{"formula": "B3As2Sb", "sg": "P3m1", "case": "neutral V(As) center (site 1 of 2), 24-atom supercell", "xc": "GGA-PBEsol", "net spin magnetization integrated over the cell [Bohr magnetons]": 1, "largest on-site spin moment [Bohr magnetons]": 0.124}
{"formula": "Pd (111) surface", "sg": "Fm-3m", "case": "slab thickness = 13.7 Å", "xc": "PW91", "electronic DOS in a window of about ±0.2 eV centered on the Fermi energy [states/eV per atom]": 2.316}
{"formula": "Sb2S3", "sg": "Pnma", "xc": "PBE+D3(BJ)", "lattice parameter along the a axis [Å]": 11.16, "lattice parameter b [Å]": 3.841, "c-axis lattice parameter [Å]": 10.91, "crystal density [g/cc]": 4.821, "nearest-neighbor distance averaged over all atoms [Å]": 2.545, "mean interlayer spacing ⟨d⟩ [Å]": 5.582, "lab value": "a = 11.284, b = 3.822, c = 11.203 Å (diffraction, on the paper's own axes), density 4.6 g/cm³ (293 K)"}
{"formula": "Pb2TiSnO6", "sg": "P4mm", "case": "In(Sn) center, 1 out of 4", "xc": "GGA-PBE", "lattice parameter along the a axis [Å]": 3.879, "c-axis lattice parameter [Å]": 9.912, "mean dopant–neighbour distance over the 5 closest atoms [Å]": 2.141, "atomic volume change ΔΩ/Ω0 [%]": 1.298}
{"formula": "Sc2Al3InN6", "sg": "C2/m", "xc": "PET-MAD-S 1.6 (machine-learned potential)", "remark": "doubtful: the cell and its end members may not have kept one structure", "ΔH_mix relative to Sc5InN6 (C2/m) and Al5InN6 (C2/m) [meV/atom]": 141.5}
{"formula": "PbSb2O6-type SrSb2O6", "case": "neutral V(O) center, 27-atom supercell", "xc": "GGA-PBEsol", "greatest distance moved by any host atom [Å]": 0.176}
{"formula": "B27 TiSi", "xc": "GGA-PBE", "electronic DOS in a window of about ±0.2 eV centered on the Fermi energy [states/eV per atom]": 0.298}
{"formula": "NbWS4", "sg": "Cm", "case": "atomically thin sheet, thickness of 2 layers", "xc": "r2SCAN+rVV10", "WF [eV]": 6.1}
{"formula": "Cs2SnI6 (111) surface", "sg": "Fm-3m", "case": "slab thickness = 7.0 Å", "xc": "PBE+D3", "remark": "doubtful: it includes the strain energy of another functional's geometry", "γ_surf [J/m^2]": 0.2}
{"formula": "ordered Sc0.25In0.5Al0.25N", "case": "thin (010)-oriented layer, ~8 Å thick, indexed on the ordered crystal's axes", "xc": "HSEsol", "theoretical minimum vertical band gap [eV]": 2.220}
{"formula": "ordered Hg0.6Zn0.4Se0.2Te0.8", "sg": "R3m", "xc": "Stillinger-Weber (force field)", "remark": "without LO-TO splitting", "maximum zone-center phonon frequency (no LO-TO splitting) [1/cm]": 289}
{"formula": "CoNiAsI", "sg": "P3m1", "case": "atomically thin sheet, thickness of 2 layers", "xc": "rev-vdW-DF2", "electronic DOS in a window of about ±0.2 eV centered on the Fermi energy [states/eV per atom]": 0.879}